Computed values

compound & symmetry & system & method & remark & result & experimental value \\
\hline
magnesium lanthanum silver phosphide MgLaAgP₂ & #156 & - & PET-OMAD-S (machine-learned potential) & - & formation energy -0.9 eV atom⁻¹ & - \\
Zr-Rh-Ag compound ZrRh₂Ag & #123 & - & DFT (PBEsol) & without LO-TO splitting & highest Γ-point phonon frequency 215 cm⁻¹ & - \\
TiNbSi4 & F222 & - & hybrid DFT (HSE06) & - & average DOS within approximately ±0.2 eV of the Fermi level 0.203 states/eV per atom & - \\
ZrIr2In & I4/mmm & - & BLYP & - & volume per atom 18 Å³/atom & - \\
CsBaIrH6 & F-43m & - & r2SCAN+SOC & - & volume per atom 16 Å³/atom & - \\
Mg₂Zn₃Se₄Te & #160 & -2.4% uniaxial strain parallel to [11̄00] & hybrid DFT (HSE06) & - & theoretical energy gap 1.4 eV & - \\
indium zirconium fluoride In₂ZrF₆ & #164 & - & optB88-vdW & - & hole conductivity effective mass (directional harmonic mean) 1.847 mₑ; VRH shear modulus G 9.32 GPa; E_VRH 25.42 GPa; elastic stiffness c11 42.77 GPa; elastic stiffness c12 30.41 GPa & - \\
cesium potassium telluride CsKTe & #131 & - & MACE-MPA-0 (machine-learned potential) & - & elastic stiffness c44 1.08 GPa; VRH Poisson's ratio 0.397; isotropic aggregate V_P 2.227 km s⁻¹; v_t (polycrystal) 0.920 km s⁻¹; Debye temperature from elastic constants 82.24 K & - \\
hafnium titanium rhodium arsenide Hf₃TiRh₄As₄ & #215 & - & PBEsol+DMFT & - & largest screened d-shell local moment in the paramagnetic phase 0.057 μB; largest equal-time local magnetic moment of any d shell 1.547 μB & - \\
KRbNaBiF6 & F-43m & - & DFT (PBEsol) & - & theoretical E_g (direct) 4.852 eV & - \\
ZrTi3N4O2 & Cm & - & DFT-LDA & doubtful: it includes the strain energy of another functional's geometry & formation energy -2.3 eV atom⁻¹ & - \\
calcium copper phosphide CaCu₄P₂ & #166 & +1% (0001) biaxial strain & DFT (PBEsol) & - & average DOS within approximately ±0.2 eV of the Fermi level 0.201 states/eV per atom; total energy per atom referenced to zero strain 2.345 meV atom⁻¹; ⟨σ_∥⟩ (tension positive) 2.560 GPa & - \\
GeTe₂ (germanium ditelluride) & #139 & - & rVV10 & - & ρ 5.761 g/cm3; average nearest-neighbor distance ⟨d_NN⟩ 2.862 Å; a-axis lattice constant 4.326 Å; c 20.20 Å; average distance from the Ge site to its 5 nearest neighbors 3.007 Å & - \\
magnesium mercury zinc sulfide MgHgZnS₃ & #8 & - & DFT (PBEsol) & without LO-TO splitting & highest Γ-point phonon frequency 350 cm⁻¹ & - \\
Pd-Au compound PdAu & #166 & - & HISS & - & volume per atom 16 Å³/atom & - \\
Sr-Pd-Cd compound SrPdCd & #187 & - & SevenNet-l3i5 (machine-learned potential) & - & volume per atom 27 Å³/atom & - \\
W-Mo-Ru compound WMoRu₂ & #139 & - & rMS-RPBEl & - & volume per atom 15 Å³/atom & - \\
Ag-Ni compound AgNi₇ & #123 & in the unit cell of AgCu₇ & DFT (PBEsol) & - & net spin moment 0.5 μB per atom & - \\
Ca3NBi & P63/mmc & - & PET-MAD-S 1.6 (machine-learned potential) & without LO-TO splitting & highest Γ-point phonon frequency 605 cm⁻¹ & - \\
Mg₂BrI₃ & #6 & +1.5% uniaxial strain parallel to [010] & DFT-LDA & - & total energy per atom referenced to zero strain 0.990 meV atom⁻¹; uniaxial stress (tension positive) 0.678 GPa & - \\
InAl₂PSb₂ & #156 & - & DFT (PBEsol) & - & incompressibility 56 GPa & - \\
platinum palladium nickel silicide PtPdNi₂Si₂ & #99 & - & rMS-RPBEl & - & volume per atom 13 Å³/atom & - \\
lithium silver scandium telluride LiAgSc₂Te₄ & #82 & - & DFT (r2SCAN) & - & theoretical E_g (direct) 2.111 eV & - \\
GaB₂NP₂ & #156 & in the unit cell of GaB₂NAs₂ & AM05 & - & theoretical energy gap 0.6 eV & - \\
magnesium molybdenum phosphide Mg₃MoP₄ & #31 & - & hybrid DFT (HSE06) & - & lowest optical phonon frequency at Γ (imaginary shown as negative) 58.94 cm⁻¹ & - \\
Ga₄AsPSb₂ & #82 & +1.5% uniaxial strain parallel to [100] & DFT (r2SCAN) & without LO-TO splitting & highest Γ-point phonon frequency 338 cm⁻¹ & - \\
famatinite Cu₃SbS₄ & - & - & DFT-LDA & doubtful: it includes the strain energy of another functional's geometry & formation energy -0.3 eV atom⁻¹ & formation enthalpy = -200 kJ/mol (298 K, EMF) \\
Na2HgS2 & I4/mmm & - & hybrid DFT (HSE06) & - & theoretical E_g (direct) 2.860 eV & - \\
magnesium mercury germanide Mg₂HgGe & #225 & - & BLYP & without LO-TO splitting & highest Γ-point phonon frequency 172 cm⁻¹ & - \\
rutile germanium dioxide & - & +1% uniaxial strain parallel to [110] & DFT (r2SCAN) & - & total (electronic + ionic) dielectric constant 13 & unstrained GeO2 (P42/mnm): static permittivity = 14.5 (single crystal, in the basal plane, infrared reflectance) \\
Ba₂Pt₂SnSbGe₄ & #38 & - & WC & doubtful: it includes the strain energy of another functional's geometry & formation energy -0.7 eV atom⁻¹ & - \\
Mg₂GeO₄ (magnesium orthogermanate) & #164 & - & AM05 & - & average electron effective mass 0.37 mₑ & - \\